First-principles data

At the r²SCAN+rVV10 level, Be4CdTe5 (I-4m2, No. 119) (remark: doubtful: it includes the strain energy of another functional's geometry) shows a formation energy of -0.43 eV per atom.
According to PBEsol, Sn2PbSi (I-42d, No. 122) ([110] axis strained by +2%, remaining dimensions unchanged) (remark: without LO-TO splitting) has a highest zone-center phonon of 308 cm⁻¹.
At the HSE06 level, AlIn3P4 (P-43m, No. 215) (-2% axial strain in the [111] direction) shows a calculated smallest direct gap of 2.010 eV. When AlIn3P4 (alloy, P63mc) is measured, the band gap is 2.05 eV (nanostructure, 300 K, cathodoluminescence).
At the HSE06 level, ZrNbN2 (Pmmn, No. 59) (remark: doubtful: it includes the strain energy of another functional's geometry) shows a formation energy of -1.44 eV per atom.
According to r2SCAN, SrSnO3 (Cmcm) (+0.8% uniaxial strain along [100]) has a volume of 13.3 Å³ per atom. When unstrained SrSnO3 (Pnma) is measured, the volume is 13.07 Å³/atom (diffraction).
According to HSE06, NbSbP2O10 (P4mm, No. 99) (+1.6% biaxial strain in (001), no Poisson relaxation) has a calculated smallest direct gap of 2.872 eV.
According to r2SCAN, CsO4I (I4_1/amd, No. 141) has a hole mass (harmonic mean over directions) of 4.361 m_e and a highest zone-centre vibration of the computed cell of 869.9 cm⁻¹.
At the PET-MAD-S 1.6 (machine-learned potential) level, HfZrGe2O8 (I-4m2, No. 119) ((100) in-plane biaxial strain of +1.6%) shows a volume of 12.0 Å³ per atom.